Calculated properties

* KLuO2 (P63/mmc, #194): r2SCAN meta-GGA hole mass (harmonic mean over directions) 1.303 m_e
* AmOCl (P4/nmm, #129), (100) surface plane, 9.9 Å thick: r2SCAN meta-GGA largest spin moment on one atom 6.023 μB
* LaB2C2 (P4/mbm, #127): r2SCAN meta-GGA volume 11.6 Å³/atom; vs measured: volume 11.55 Å³/atom (diffraction)
* TaNb5W4Mo2 (I4mm): N12 energy of formation -0.08 eV/atom
* Hf2VN2 (C2/m, #12): PBEsol+DMFT calculated band gap 0.00 eV
* Hf2CN4 (P-3m1, #164), (11-20) surface plane, 7.0 Å thick: mTASK ionization energy 4.82 eV
* Zr2Sn, (100)-cut slab, thickness ≈ 8 Å: DFT-LDA work function 3.98 eV
* Ga3AlBAs5 (Imm2), (100) surface, 5.8 Å film: HSE06 hybrid DFT (remark: doubtful: the k-mesh, or the interpolation on it, may be too coarse) work function 5.15 eV
* Ru2PtGa4 (I4/mmm, #139), copper dopant on a platinum site, 1-in-4 replacement: r2SCAN meta-GGA substitution energy 1.05 eV
* Si3GeS4 (Cm): PBEsol+D3(BJ) (remark: doubtful: it includes the strain energy of another functional's geometry) energy of formation -0.45 eV/atom
* Mg3Ga (Pmmn, #59): r2SCAN+D3(BJ)-ATM (remark: doubtful) density of states within about 0.4 eV of the Fermi level 0.359 states/eV per atom
* Hf3Ti7Ga3Sb3 (P-62m), In substituting for Sb, 1 in 6: r2SCAN meta-GGA substitution energy 1.24 eV
* Rh3Al (P4/mbm, #127), neutral rhodium vacancy defect (13-fold site), 32-site supercell, μ_Al at the Al-rich limit: r2SCAN meta-GGA defect formation energy 1.34 eV
* MgZnGa2Al2O8 (Imm2, #44), neutral oxygen vacancy defect (next to 2 Al, 1 Ga and 1 Mg), 28-atom supercell: TASK calculated widest gap near the Fermi level 3.836 eV, calculated gap between filled and empty levels 3.836 eV
* Sc4PtZn2Ga (R-3m, #166), neutral zinc-on-platinum antisite, 32-atom host supercell, chemical potentials taken from the elemental phases: r2SCAN+SOC (remark: doubtful: it includes the strain energy of another functional's geometry) defect formation energy 1.88 eV
* Nb2In (I4/mmm, #139), neutral indium vacancy defect, 27-atom supercell: DFT (PBEsol) density of states within about 0.4 eV of the Fermi level 0.880 states/eV per atom
* Ca2Cu8Al15Pb (C2, #5): SCAN+rVV10 density of states within about 0.4 eV of the Fermi level 0.245 states/eV per atom
* Ba2VO4 (P21/c, #14), selenium dopant on an oxygen site (site 3 of 4), 1-in-16 replacement: BEEF-vdW (remark: doubtful: it includes the strain energy of another functional's geometry) substitution energy 3.05 eV
* Ga13Si2Al5B5As25 (P1, #1), closely spaced impurity pair: vdW-DF-cx (remark: doubtful: it includes the strain energy of another functional's geometry) interaction energy of the pair (negative for attraction) 0.268 eV
* Ti2NbMoSe8 (P1), S substituting for Se (site 1 of 4), 1 in 32: r2SCAN+D3(BJ) substitution energy -0.43 eV
* CoNiCu2 (P-6m2), (11-20) surface, 6.2 Å film: HSE06 hybrid DFT (remark: doubtful: the cells may be in different spin or electronic states, so their differences needn't come from the stated change) net moment 0.72 μB/atom
* MgHN (Ama2, #40): DD-r2SCANH calculated widest gap near the Fermi level 5.187 eV, calculated gap between filled and empty levels 5.187 eV
* BiSeI (P21/m), sheet, 2 layers: r2SCAN+D3(BJ) mean electron mass 0.22 m_e
* Sr2NiCuSb2 (P-6m2, #187), iron dopant on a nickel site, 1-in-4 replacement: DFT (PBEsol) spin polarisation near the Fermi level -13.58 %, net spin moment of the cell 2.54 μB, largest spin moment on one atom 2.552 μB